crystal	symmetry	system	theory	remark	highest zone-center phonon frequency [cm-1]	observed
AlNbO4	P21212	-	PET-OMAD-S (machine-learned potential)	without LO-TO splitting	808	-
CsKAs2O4	C2	-	PBEsol	without LO-TO splitting	679	-
BaSrAu4Ag2Zn4	C2/m	-	PET-OMAD-S (machine-learned potential)	without LO-TO splitting	188	-
Kr	P63/mmc	at 1 GPa	rVV10	without LO-TO splitting	86	-
CsLaTi2O6	C2/m	-	SevenNet-0 (machine-learned potential)	without LO-TO splitting	790	-
GaAlO3	R3c	-	PBEsol	without LO-TO splitting	702	-
AgInP2Se5S	P1	-	SevenNet-0+D3(BJ) (machine-learned potential)	without LO-TO splitting	480	-
PbZn3Se2Te2	Pm	-	PBEsol	without LO-TO splitting	226	-
HfV3N2	Amm2	-	PBEsol	without LO-TO splitting	646	-
SrMgAgSi2	I-4m2	-	PBEsol	without LO-TO splitting	413	-
NaK2Br3	I4/mmm	keeping the NaK2Cl3 lattice	r2SCAN	without LO-TO splitting	195	-
NaO2Cl	C2/c	-	MACE-MPA-0 (machine-learned potential)	without LO-TO splitting	785	-
CdHgZn2Te4	R3m	-	r2SCAN	without LO-TO splitting	183	-
Mg2AgGaTe4	I-42m	-	LDA	without LO-TO splitting	269	-
FeN4 (iron tetranitride)	P-1	(001) in-plane biaxial strain of -2%	r2SCAN	without LO-TO splitting	1238	-
Rh3Ir	Pm-3m	-	HSE06	without LO-TO splitting	237	-
Ga5N3As2	R3m	(10-10) in-plane biaxial strain of +2%	SOGGA	without LO-TO splitting	604	-
In4BSb5	R3m	-	PBEsol	without LO-TO splitting	520	-
SnS2 (tin disulfide)	P42/nmc	-	rev-vdW-DF2	without LO-TO splitting	368	SnS2 (P-3m1): highest zone-centre phonon 339 cm⁻¹ (single crystal, room-temperature far-infrared reflectivity)
Cd6Zn2Se5Te3	P3m1	-	PET-OMat-S+D3(BJ) (machine-learned potential)	without LO-TO splitting	219	-
LiZrBi	P4/nmm	keeping the ScZrBi lattice	MACE-MPA-0 (machine-learned potential)	without LO-TO splitting	249	-
CaZrP2	R-3m	-	LDA	without LO-TO splitting	333	-
GeS2 (germanium disulfide)	Fdd2	-	r2SCAN	without LO-TO splitting	434	-
AgSn2	Fm-3m	(111) in-plane biaxial strain of +1.6%	PBEsol	without LO-TO splitting	127	-